Simulation summary

According to AM05, Ba2ZrNbO6 in Fm-3m has a computed VBM–CBM gap of 0.00 eV. At the GGA-PBEsol level, rhombohedral Ga7Te10 in #155 (+1.2% axial strain in the [1-100] direction) shows a computed VBM–CBM gap of 0.82 eV. At the r²SCAN level, trigonal ordered CdSe0.5Te0.5 in #156 shows a computed VBM–CBM gap of 0.58 eV. When BaSnO3 (Pm-3m) is measured, the band gap is 2.99 eV (cubic perovskite, single crystal, 297 K, indirect, optical transmission). At the GGA-PBEsol level, cubic BaSnO3 in Pm-3m (started as Pm-3m) shows a computed VBM–CBM gap of 0.69 eV. According to r²SCAN, CuCoAl2 in Fm-3m has a computed VBM–CBM gap of 0.00 eV. At the PBE0 level, monoclinic Pb3Ti2SnO9 in #6 shows a computed VBM–CBM gap of 3.86 eV. At the HSE06@PBE level, triclinic BPO4 in #1 ((001) plane strained biaxially by -1%) shows a computed VBM–CBM gap of 7.69 eV. At the r²SCAN level, spinel Ni3S4 ((001) plane strained biaxially by -2.4%) shows a computed VBM–CBM gap of 0.00 eV. According to GGA-PBE, Hf2N in P42/mnm has a computed VBM–CBM gap of 0.00 eV. According to PBE0, tetragonal ordered Ba0.5Ca0.5HfO3 in #123 (at 5 GPa) has a computed VBM–CBM gap of 6.02 eV. In the lab, Ga1.5Al0.5O3 (alloy, monoclinic beta, C2/m) shows a band gap of 5.15 eV (film, XPS energy loss onset). According to HSE06@PBE, monoclinic ordered Ga1.5Al0.5O3 in #8 ([010] axis strained by -3.6%, remaining dimensions unchanged) has a computed VBM–CBM gap of 4.49 eV. At the GGA-PBEsol level, rhombohedral PbIrAs2 in #160 (at 4 GPa) shows a computed VBM–CBM gap of 0.00 eV. At the GGA-PBE level, BaCaAsI in Pmm2 shows a computed VBM–CBM gap of 0.60 eV. According to HSE06@PBE, rhombohedral CaPbF4 in #166 ((0001) in-plane biaxial strain of +2%, no out-of-plane cell relaxation) has a computed VBM–CBM gap of 5.96 eV. At the HSE06@PBE level, orthorhombic CaPbZr2O6 in #38 (at 16 GPa) shows a computed VBM–CBM gap of 3.99 eV. According to r2SCAN+rVV10, orthorhombic In2TeO3 in #28 (cell parameters taken from Hg2TeO3) (remark: doubtful: the gap is so narrow that the bands may be crossed or inverted) has a computed VBM–CBM gap of 0.10 eV. According to r2SCANh, orthorhombic ordered Ca0.5Sr0.5TiO3 in #25 (+1.5% axial strain in the [100] direction) has a computed VBM–CBM gap of 3.27 eV. At the PBE0@PBE level, tetragonal PbSnO2 in #99 shows a computed VBM–CBM gap of 1.72 eV. According to HSE, trigonal ordered Sc0.5Ga0.5N in #156 (cell parameters taken from InGaN2) has a computed VBM–CBM gap of 3.39 eV. As measured, MnB (Pnma) has a band gap of 0 eV (a metal, no gap). At the GGA-PBEsol level, CrB-type MnB shows a computed VBM–CBM gap of 0.00 eV. According to GW (G0W0@PBE), hexagonal MgGa2SiO6 in #187 (at 4.5 GPa) has a computed VBM–CBM gap of 2.23 eV. At the LAK level, tetragonal Ba2RuNbO6 in #123 (+2% axial strain in the [110] direction) shows a computed VBM–CBM gap of 0.00 eV. According to GGA-PBEsol, tetragonal Sr2In3As3 in #99 has a computed VBM–CBM gap of 0.00 eV. According to GGA-PBE, NaLiTa2S6 in R32 (at 5 GPa) has a computed VBM–CBM gap of 0.00 eV. According to RPBE+U, orthorhombic ordered NbZr0.5Ti0.5O4 in #25 has a computed VBM–CBM gap of 0.00 eV. At the LDA level, rhombohedral MoAsBr in #160 (at 2 GPa) shows a computed VBM–CBM gap of 0.30 eV. According to GLLB-SC, trigonal InScO3 in #156 has a computed VBM–CBM gap of 4.28 eV. Experimentally, unstrained C (graphite, P63/mmc) has a band gap of 0.0 eV (0 K). According to HSE03, graphite (C) in #194 ((0001) plane strained biaxially by +2%) has a computed VBM–CBM gap of 0.00 eV. According to B3PW91, SnSiGe2 in I-42d has a computed VBM–CBM gap of 1.12 eV. According to GGA-PBE, rhombohedral HgPbSTe in #160 (at 2 GPa) (remark: doubtful: the gap is so narrow that the bands may be crossed or inverted) has a computed VBM–CBM gap of 0.13 eV. At the PBE+D3(BJ) level, rhombohedral Sb2Se2Te in #166 (remark: doubtful: the gap is so narrow that the bands may be crossed or inverted) shows a computed VBM–CBM gap of 0.14 eV. Experiment gives LaAlO3 (R-3c) a band gap of 5.6 eV (single crystal, optical measurement). At the HSE06@PBE level, cubic LaAlO3 in Pm-3m shows a computed VBM–CBM gap of 5.11 eV.